First-principles data

* tetragonal TiAuCu2 (P4/mmm): DFT (PBEsol) cell volume per atom 14 Å3/atom
* rhombohedral BiSbSe2Te (R3m): PBE+D3(BJ) cell volume per atom 29 Å3/atom
* BeGeAs2 (R3m): DFT (LDA) cell volume per atom 19 Å3/atom
* Au3AgIn (P3m1): DFT (PBE) cell volume per atom 21 Å3/atom
* cubic LiCa4B3N6 (Im-3m): DFT (r2SCAN) cell volume per atom 13 Å3/atom [measured: volume = 12.86 Å³/atom (diffraction)]
* TaV2Nb3N6 (P-62m): PET-OMAD-S (machine-learned potential) cell volume per atom 10 Å3/atom
* InGa2N3 (Cm): MACE-MPA-0+D3(BJ) (machine-learned potential) cell volume per atom 13 Å3/atom
* trigonal B6N3AsP2 (P31m): revPBE cell volume per atom 9 Å3/atom
* CdZnO2 (R3m): DFT (PBEsol) cell volume per atom 14 Å3/atom
* tetragonal Sr4Zr2SnPbO12 (P4/m): SevenNet-0 (machine-learned potential) cell volume per atom 14 Å3/atom
* ZrNiAl-type YPdAl: DFT (PBEsol) cell volume per atom 19 Å3/atom
* aluminum antimonide (AlSb): DFT (LDA) cell volume per atom 28 Å3/atom [measured: volume = 28.86 Å³/atom (diffraction)]
* K5Cl4Br (R-3m): PET-OMat-S+D3(BJ) (machine-learned potential) cell volume per atom 32 Å3/atom
* tetragonal KCdSb (P4/nmm): MACE-MPA-0 (machine-learned potential) cell volume per atom 33 Å3/atom
* Al3Co (Pm-3m): SevenNet-0 (machine-learned potential) cell volume per atom 14 Å3/atom
* tetragonal Au2CuSn (P4mm): PET-OMAD-S (machine-learned potential) cell volume per atom 17 Å3/atom
* tetragonal K2NaSbS4 (I-42m): PBE+D4 cell volume per atom 27 Å3/atom
* normal spinel magnesium orthostannate: DFT (PBE) cell volume per atom 12 Å3/atom
* trigonal CuNiTe2 (P-3m1): DFT (PBE) cell volume per atom 20 Å3/atom
* trigonal MoSeTe (P-3m1): rev-vdW-DF2 cell volume per atom 23 Å3/atom
* SnCuO2 (P4mm): r2SCAN+D3(BJ) cell volume per atom 16 Å3/atom
* hexagonal Nb3Te4 (P6_3/m): PET-OMAD-S (machine-learned potential) cell volume per atom 25 Å3/atom [measured: volume = 25.69 Å³/atom (diffraction)]
* tetragonal ordered CuIn0.5Ga0.5Se2 (I-42m): r2SCAN+rVV10 cell volume per atom 23 Å3/atom
* trigonal NaAg2Cu3Cl6 (P31m): PET-OMat-S (machine-learned potential) cell volume per atom 23 Å3/atom